Simulation summary

Crystal & Symmetry & System & expt. & Method & Remark & Calculated smallest direct gap [eV] \\
\hline
rutile SnO2 & P42/mnm & (100) surface, 9.5 Å film & SnO2 (P42/mnm): band gap 3.6 eV (n-type) & PBEsol & - & 1.560 \\
antiferrodistortive SrTiO3 & - & (1 0 0) facet, 10.9 Å thick layer & bulk SrTiO3 (perovskite, I4/mcm): band gap 3.26 eV (single crystal, 3 K, optical absorption) & PBE & - & 2.604 \\
MgBe2As2 & P-3m1 & (11-20) surface, 11.3 Å film & - & PBEsol & - & 0.806 \\
ZrSiO4 & - & thin film exposing the (001) face, ~13 Å thick, outermost O replaced by S & - & r2SCAN+D3(BJ)-ATM & - & 1.983 \\
CdP2SnS6 & R-3 & 2D slab, 1 ML & - & HSE06@PBE & - & 2.861 \\
Rb2PdC2 & P-3m1 & (11-20) facet, 5.3 Å thick layer & bulk Rb2PdC2 (P-3m1): smallest direct gap 2.77 eV (powder, diffuse reflectance) & r²SCAN & - & 1.272 \\
GaAl2As3 & I-4m2 & - & - & HSE06@PBE & - & 1.783 \\
Sc2Sb2S3Te3 & Cm & 2D slab, 2L & - & rev-vdW-DF2 & - & 0.808 \\
B3Al2As5 & C2 & (1 0 0) facet, 12.4 Å thick layer & - & PBE & - & 0.925 \\
InCl & Cmcm & (001) surface, 6.7 Å film & - & r²SCAN & - & 2.411 \\
Ga2PAs & P3m1 & (11-20) facet, 7.9 Å thick layer & GaP0.5As0.5 (alloy, F-43m): smallest direct gap 2.04 eV (polycrystal, 1e+17 carriers per cm³, 300 K, electroreflectance) & HSE06@PBE & - & 2.441 \\
Si2GeN4 & P2_1/m & - & - & LDA & - & 3.958 \\
hydrophilite (CaCl2) & - & (0 1 0) facet, 9.7 Å thick layer & bulk CaCl2 (Pnnm): band gap 10.5 eV (single crystal, XPS and quantum yield) & r2SCAN+D3(BJ) & - & 5.997 \\
Ru2GeSi & P2_1 & - & RuSi0.5Ge0.5 (alloy, P213): band gap 0.2 eV (electrical transport) & PBE0+D3(BJ) & doubtful: the step to a band edge, which was taken from another method's bands, may not hold here & 1.370 \\
Sn2BiNbO6 & R3 & - & - & rev-vdW-DF2 & - & 2.509 \\
YSc2InN4 & I-4m2 & - & - & r²SCAN & - & 1.174 \\